Task: estimate the PBEsol result for rock salt magnesium sulphide [Fm-3m].
Answer: bulk modulus 79 GPa
Experiment gives MgS (Fm-3m) a bulk modulus of 78.9 GPa (powder, high-pressure equation of state).

Task: estimate the PBE result for orthorhombic zinc metasilicate [Ibam] (relaxed from C2/c).
Answer: bulk modulus 115 GPa
As measured, ZnSiO3 (ilmenite) has a bulk modulus of 216 GPa (K' assumed 4, static compression XRD).

Q: What does MACE-MPA-0 (machine-learned potential) give for orthorhombic Ba2CaNb3O9 [Cmmm]?
A: The bulk modulus is 165 GPa.

Q: What does PBE give for trigonal Ga2AlAs2Sb [P3m1]?
A: The bulk modulus is 56 GPa.

Task: estimate the PET-OMat-S (machine-learned potential) result for trigonal SrMg2Bi2 [P-3m1] (using the CaMg2Bi2 cell parameters).
Answer: bulk modulus 44 GPa

Q: What does PET-OMat-S (machine-learned potential) give for tetragonal ScYN2 [P4/mmm]?
A: The bulk modulus is 170 GPa.

Task: estimate the MACE-MPA-0 (machine-learned potential) result for tetragonal Mn2SeTe [P4/mmm] (remark: not the ground state).
Answer: bulk modulus 48 GPa

Q: What does PBE give for SnSiC2 [I-42d]?
A: The bulk modulus is 165 GPa.

Q: What does PBEsol give for CdHgS2 [P3m1] (on the lattice of CdHgSe2)?
A: The bulk modulus is 31 GPa.

Q: What does PBEsol give for cubic LiPtGa2 [Fm-3m]?
A: The bulk modulus is 120 GPa.

Q: What does PET-OMat-S (machine-learned potential) give for rhombohedral Mn2CoCuSb2 [R3m]?
A: The bulk modulus is 94 GPa.

Q: What does MACE-MPA-0+D3(BJ) (machine-learned potential) give for monoclinic HfPtSe4 [P2/m]?
A: The bulk modulus is 42 GPa.

Task: estimate the MACE-MPA-0 (machine-learned potential) result for Ca3Cu3SbPAs [P-6].
Answer: bulk modulus 61 GPa

Task: estimate the LDA result for rhombohedral Ga2PAs [R3m] (using the In2PAs cell parameters).
Answer: bulk modulus 22 GPa

Q: What does rVV10 give for WSe2 [P63/mmc] (on the lattice of WS2)?
A: The bulk modulus is 114 GPa.
Experimentally, unstrained WSe2 (P63/mmc) has a bulk modulus of 72 GPa.

Task: estimate the PET-MAD-S 1.6+D3(BJ) (machine-learned potential) result for monoclinic GeSi3O8 [P2/m] (using the ZrSi3O8 cell parameters).
Answer: bulk modulus 176 GPa

Q: What does SevenNet-l3i5 (machine-learned potential) give for tetragonal BaSrTiSnO6 [I-4]?
A: The bulk modulus is 151 GPa.

Task: estimate the PET-OMat-S (machine-learned potential) result for tetragonal RuNiTi2 [P4/mmm].
Answer: bulk modulus 175 GPa

Task: estimate the PBE result for cubic Al4PN3 [P-43m].
Answer: bulk modulus 149 GPa

Task: estimate the PBEsol result for cubic BTO [Pm-3m] (pressure: 4 GPa, input structure: I4/mcm).
Answer: bulk modulus 198 GPa
As measured, BaTiO3 (cubic perovskite, Pm-3m) at ambient pressure has a bulk modulus of 200 GPa.

Q: What does PET-OMAD-S (machine-learned potential) give for orthorhombic Hf2NbTa2C5 [Imm2]?
A: The bulk modulus is 269 GPa.

Q: What does PET-MAD-S 1.6 (machine-learned potential) give for Sr2AsH [P4/mmm]?
A: The bulk modulus is 38 GPa.

Task: estimate the PBE result for Al2SbAs [P-4m2].
Answer: bulk modulus 57 GPa

Q: What does r2SCAN give for cubic CoRuAl2 [Fm-3m]?
A: The bulk modulus is 208 GPa.